DFT results

We ran DFT (r2SCAN) on hexagonal ScNb$_{3}$O$_{6}$ (P6$_{3}$22) and found that its ε$_{s}$ is 15.0.

We ran r2SCAN+rVV10 on monoclinic Ca(SCN)$_{2}$ (calcium thiocyanate) (P2$_{1}$/c) and found that its ε$_{s}$ is 6.7.

When NaSi2P3 (Cmc21) is calculated with r2SCAN+rVV10, the ε$_{s}$ is 11.8.

When orthorhombic PbBeO$_{2}$ (C222$_{1}$) is calculated with DFT (r2SCAN), the ε$_{s}$ is 15.1.

When BeSiS (Pnma) is calculated with DFT (r2SCAN), the ε$_{s}$ is 9.3.

Measurements on ZrO2 (phase not stated) find a static permittivity of 25. We ran DFT (r2SCAN) on orthorhombic ZrO$_{2}$ (zirconia) (Pnma) and found that its ε$_{s}$ is 17.9.

When monoclinic TbBiNb$_{2}$O$_{8}$ (C2) is calculated with DFT (r2SCAN), the ε$_{s}$ is 33.5.

We ran r2SCAN+rVV10 on wurtzite-stannite Cu2ZnGeS4 (Pmn21) and found that its ε$_{s}$ is 9.7.

We ran DFT (r2SCAN) on trigonal HfMo$_{2}$O$_{8}$ (hafnium molybdate) (P$\bar{3}$m1) and found that its ε$_{s}$ is 9.9.

We ran DFT (r2SCAN) on orthorhombic NaCuThTeS$_{2}$ (Cmcm) and found that its ε$_{s}$ is 13.2.

We ran DFT (r2SCAN) on MgAlSiN3 (Cc) and found that its ε$_{s}$ is 8.5.

When rhombohedral Pa$_{4}$N$_{6}$S (R$\bar{3}$m) is calculated with DFT (r2SCAN), the ε$_{s}$ is 34.0.

We ran DFT (r2SCAN) on orthorhombic CsLuSn$_{2}$O$_{6}$ (Cmcm) and found that its ε$_{s}$ is 8.3.

When rhombohedral KNi$_{2}$S$_{3}$ (R$\bar{3}$m) is calculated with DFT (r2SCAN), the ε$_{s}$ is 11.1.

When triclinic ordered Mg$_{0.5}$Zn$_{0.5}$Se$_{2}$C$_{2}$N$_{2}$ (P1) is calculated with DFT (r2SCAN), the ε$_{s}$ is 5.6.

When tetragonal Na$_{2}$PdCl$_{4}$ (sodium tetrachloropalladate) (P4/mmm) is calculated with r2SCAN+rVV10, the ε$_{s}$ is 7.0.

When monoclinic AgPbMgF$_{5}$ (Pm) is calculated with DFT (r2SCAN), the ε$_{s}$ is 12.7.

As measured, AgNbO3 (Pbcm) has a static permittivity of 120 (powder, dielectric measurement at 1 MHz). We ran DFT (r2SCAN) on monoclinic AgNbO$_{3}$ (silver niobate) (C2/m) and found that its ε$_{s}$ is 13.9.

We ran r2SCAN+rVV10 on reedmergnerite (NaSi$_{3}$BO$_{8}$) and found that its ε$_{s}$ is 5.7.

When Ca4N2IBr (R-3m) is calculated with DFT (r2SCAN), the ε$_{s}$ is 13.1.

When cubic cesium perchlorate is calculated with DFT (r2SCAN), the ε$_{s}$ is 4.6.

Experimentally, CaSnO3 (Pnma) has a static permittivity of 14 (perovskite, ceramic, 293 K, at 1 MHz). We ran DFT (r2SCAN) on orthorhombic CaSnO$_{3}$ (calcium stannate) (Pnma) and found that its ε$_{s}$ is 16.3.

We ran r2SCAN+rVV10 on monoclinic AgBi$_{2}$S$_{3}$Br (P2$_{1}$/m) and found that its ε$_{s}$ is 43.3.

We ran r2SCAN+rVV10 on rhombohedral ordered Rb$_{0.4}$Na$_{0.6}$NbO$_{3}$ (R3c) and found that its ε$_{s}$ is 42.6.